Ca3CrN3 (Cmcm): calculated and measured properties

Volume: calculated: DFT (PBEsol) 14.99 Å³/atom; r2SCAN meta-GGA 15.42 Å³/atom; DFT (PBE) 15.62 Å³/atom; PET-OMat-S (machine-learned potential) 15.6 Å³/atom | measured: 15.72 Å³/atom (diffraction)